Nd₂CuO₄ (I4/mmm), (001) in-plane biaxial strain of -1.5% | PBEsol | calculated band gap 0.00 eV
MgCdZn₄O₆ (Cm) | RPBE (remark: doubtful: it includes the strain energy of another functional's geometry) | formation energy -1.58 eV per atom
SnS (Pnma) | PBEsol | volume 23.5 Å³ per atom [experiment: volume = 24.19 Å³/atom (diffraction)]
CuVOTe (P4/nmm), (001) in-plane biaxial strain of +1% | PBEsol | net magnetic moment 0.53 μB per atom
TiGe₂ (Immm), constrained to the TiSi₂ lattice | PBE | density of states at the Fermi level 0.477 states/eV per atom | mean Fermi velocity 6.348 10⁵ m/s
HfZrTi₂W₈ (P3m1), (0001) in-plane biaxial strain of +2.4% | LDA | density of states within about 0.4 eV of the Fermi level 0.611 states/eV per atom
Ge₃SiO₈ (Pmm2) | PBEsol (remark: doubtful: it includes the strain energy of another functional's geometry) | formation energy -2.00 eV per atom
AgInNF (P3m1) | PBE+D3(BJ) | density 5.931 g/cm³ | mean distance to the nearest neighbour 2.187 Å | lattice constant a 3.685 Å | mean distance from the In site to its first shell of neighbours 2.132 Å
AlNbO₄ (I4₁/a), under 5 GPa | r2SCAN | lattice constant a 4.732 Å | lattice constant c 10.12 Å | density 5.392 g/cm³ | mean distance to the nearest neighbour 1.807 Å | mean distance from the Al site to its 8 nearest neighbours 2.193 Å
HfZrSi₂O₈ (C222) | CHGNet 0.3.0 (machine-learned potential) | volume 11.6 Å³ per atom
Pb₂SnTiO₆ (Pmm2) | r2SCAN | formation energy -2.05 eV per atom
Li3N (P6/mmm), -0.5% biaxial strain in the (0001) plane | AM05 | mean electron effective mass 0.28 electron masses
Ag2Sb8O21 (C2/m) | SevenNet-l3i5 (machine-learned potential) | bulk modulus 168 GPa
M'-YTaO4 (P2/c), +1% biaxial strain in the (100) plane | PBEsol | calculated band gap 3.98 eV [experiment: YTaO4 (P2/c): optical gap = 5.1 eV (at an unstated temperature, from absorption and luminescence, on a powder)]
antiperovskite Na₃OI, +2.4% (001) biaxial strain, out-of-plane dimension fixed | GW (G0W0@PBE) | calculated band gap 2.97 eV
RbNaH₂O₂ (Pm), +3% (001) biaxial strain, out-of-plane dimension fixed | SevenNet-0 (machine-learned potential) | energy relative to the unstrained cell 4.082 meV/atom | mean in-plane stress, positive in tension 1.188 GPa
MnRu₂Co (P3m1), constrained to the MnFe₂Co lattice | PBEsol | mean distance to the nearest neighbour 2.320 Å | mean distance from the Ru site to its 12 nearest neighbours 2.448 Å
SrTl (Pm3̄m), (001) in-plane biaxial strain of +1.2% | PBEsol | density of states within about 0.2 eV of the Fermi level 0.574 states/eV per atom | mean Fermi velocity 7.707 10⁵ m/s | energy relative to the unstrained cell 1.716 meV/atom | mean in-plane stress, positive in tension 0.680 GPa
MnS (Cmc2₁), uniaxial strain ∥ [100]: +1.5%, transverse dimensions constant | PBEsol | net magnetic moment 0.00 μB per atom
Al₄Br₇ (R3̄m), constrained to the In₄Br₇ lattice | r2SCAN | calculated band gap 2.68 eV
HfZrTiS₆ (P3m1) | PBEsol | density of states within about 0.2 eV of the Fermi level 0.348 states/eV per atom
TiZrC₂ (P6₃mc) | PBE (remark: doubtful) | density of states within about 0.2 eV of the Fermi level 0.073 states/eV per atom
Cs₂Au₂I₃Cl₃ (Fmm2), -2.4% uniaxial strain parallel to [001] | PET-OMAD-S+D3(BJ) (machine-learned potential) | volume 31.8 Å³ per atom
PbSrRu₂O₆ (Imm2) | SevenNet-0 (machine-learned potential) | formation energy -1.40 eV per atom